Calculated properties

When SnGeSbGaTe5 (P3m1) is calculated with rVV10, the density is 6.051 g/cm³, the mean distance to the nearest neighbour is 3.018 Å, the lattice constant a is 4.337 Å, the lattice constant c is 17.19 Å, the mean distance from Ge to its 6 nearest neighbours is 3.039 Å and the mean distance from Sn to its 6 nearest neighbours is 3.170 Å.
We ran optB88-vdW on a two-dimensional (2D) nanosheet of trigonal IrAsI (#156) (1 layer) and found that its cleavage energy is 0.58 J/m2.
When Hf3ZrN4 (Pmmm) is calculated with rSCAN (remark: doubtful: it includes the strain energy of another functional's geometry), the formation energy is -1.93 eV/atom.
When the (001) surface of HfSnO4 (P21/c) (10.7 Å film) is calculated with DFT-r2SCAN, the ionization energy is 6.97 eV.
We ran DFT-HSE06 on trigonal elemental selenium (#152) and found that its calculated band gap is 1.11 eV. Experiment gives it a band gap of 1.8 eV (hexagonal selenium, quoted experimental value).
We ran SevenNet-l3i5 (machine-learned potential) on the Sb$_{\mathrm{As}}$ defect (site 2 of 3) in monoclinic Ga$_{4}$AlP$_{2}$As$_{3}$ (#8) (1 in 9) and found that its substitution energy is 0.69 eV.
When rhombohedral Cd$_{2}$SeTe (#160) (under -1.2% of biaxial strain in the (0001) plane ({111} on the underlying cubic axes)) is calculated with r2SCAN+D4, the calculated widest gap near the Fermi level is 0.669 eV and the calculated gap between filled and empty levels is 0.669 eV.
We ran DFT-PBEsol on the (0 0 1) face of orthorhombic CaAg (#63) (13.7 Å film) and found that its work function is 3.12 eV.
We ran DFT (LDA) on a neutral C vacancy (site 1 of 2) in 4H-SiC (P63mc) (32-atom cell, C-rich) (remark: doubtful: it includes the strain energy of another functional's geometry) and found that its formation energy is 4.19 eV.
When the (1 1 0) face of zinc-blende aluminium arsenide (10.1 Å film) is calculated with SevenNet-0+D3(BJ) (machine-learned potential), the surface energy is 0.85 J/m2.
When the V$_{\mathrm{Ge}}$[0] defect (site 2 of 8) in trigonal SiGe$_{2}$ (#156) (36-atom cell, Ge-rich) is calculated with DFT (LDA) (remark: doubtful: it includes the strain energy of another functional's geometry), the formation energy is 3.63 eV.
When the (100) surface of CoNiGeSi (P21) (13.7 Å film) is calculated with DFT-PBEsol, the work function is 4.75 eV.
When hexagonal SiGe (#186) is calculated with DFT (LDA), the calculated widest gap near the Fermi level is 0.262 eV and the calculated gap between filled and empty levels is 0.262 eV. In experiments on Si0.5Ge0.5 (alloy, amorphous), the optical gap is 1.45 eV (film, hydrogenated a-Si,Ge:H, about 50 at.% Ge, glow discharge, Tauc plot).
We ran DFT (LDA) on a two-dimensional (2D) nanosheet of trigonal platinum(IV) sulfide (#164) (2 layers) (remark: doubtful) and found that its mean electron effective mass is 0.35 m_e.
We ran DFT-PBE on a (0001) surface slab of elemental silver (about 14 Å thick) and found that its density of states within about 0.2 eV of the Fermi level is 0.306 states/eV per atom.
We ran MACE-MPA-0 (machine-learned potential) on monoclinic GaInO$_{3}$ (#8) and found that its formation energy is -1.78 eV/atom.
We ran WC on the (1 1 0) face of tetragonal WMoN (#109) (7.5 Å film) (remark: doubtful: it includes the strain energy of another functional's geometry) and found that its surface energy is 2.99 J/m2.
We ran DFT (LDA) on the Al$_{\mathrm{Ge}}$ defect (site 3 of 3) in trigonal Ge$_{3}$Si$_{5}$ (#156) (1 in 12) (remark: doubtful: it includes the strain energy of another functional's geometry) and found that its substitution energy is 0.57 eV.
We ran SevenNet-l3i5 (machine-learned potential) on hexagonal CoAg (#187) and found that its volume is 14.6 Å³/atom.
When orthorhombic MgCd$_{3}$O$_{4}$ (#38) is calculated with DFT-r2SCAN, the lattice constant a is 3.513 Å, the lattice constant b is 8.686 Å and the lattice constant c is 8.319 Å.
We ran PET-MAD-S 1.6 (machine-learned potential) on the (1 0 0) face of orthorhombic GaAlAs$_{2}$ (#31) (8.1 Å film) and found that its surface energy is 0.76 J/m2.
When the (010) surface of Nb2O5 (Pmmn) (12.9 Å film) is calculated with DFT-PBE, the electron affinity is 4.52 eV. In experiments on Nb2O5 (phase not stated), the electron affinity is 4.33 eV.
We ran DFT-PBEsol on the (11$\bar{2}$0) face of rhombohedral Cd$_{2}$Zn$_{3}$S$_{3}$Te$_{2}$ (#160) (6.1 Å film) and found that its surface energy is 0.27 J/m2.
We ran DFT-PBEsol on the (1 1 1) face of L12 AuPd$_{3}$ (4.5 Å film) and found that its density of states within about 0.2 eV of the Fermi level is 1.647 states/eV per atom.
When the (11$\bar{2}$0) face of rhombohedral iron palladium (#166) (6.8 Å film) is calculated with DFT-PBE, the mean distance to the nearest neighbour is 2.581 Å, the distance between the film's outermost nuclei is 5.445 Å and the shortest distance between two atoms is 2.474 Å.
We ran DFT (LDA) on the V$_{\mathrm{Mo}}$[0] defect (11-fold site) in monoclinic Mo$_{3}$Al$_{8}$ (#12) (33-atom cell, Al-rich) (remark: doubtful: it includes the strain energy of another functional's geometry) and found that its formation energy is 1.31 eV.
When the (0 1 0) face of orthorhombic RhWO$_{2}$S$_{2}$ (#65) (16.0 Å film) is calculated with DFT-PBE, the work function is 5.55 eV.
When the (1 1 0) face of cubic double perovskite barium yttrium niobate (6.0 Å film) is calculated with DFT-PBE, the mean distance to the nearest neighbour is 2.124 Å, the distance between the film's outermost nuclei is 5.205 Å and the shortest distance between two atoms is 1.835 Å.
When Sn2GeZnO4 (Pm) is calculated with rVV10, the mean electron effective mass is 0.68 m_e.
We ran DFT-PBEsol on a neutral O interstitial in wurtzite MgO (P63mc) (36-atom cell, Mg-rich) and found that its formation energy is 6.72 eV.
When monoclinic Pb$_{4}$O$_{2}$SeTe (#10) is calculated with MACE-MPA-0 (machine-learned potential), the volume is 24.6 Å³/atom.
We ran DFT (LDA) on a two-dimensional (2D) nanosheet of delta-gallium(II) selenide (#186) (1 layer) and found that its ionization energy is 6.08 eV. In the lab, GaSe (P-6m2) shows an ionisation energy of 5.4 eV (ultraviolet photoemission in ultrahigh vacuum).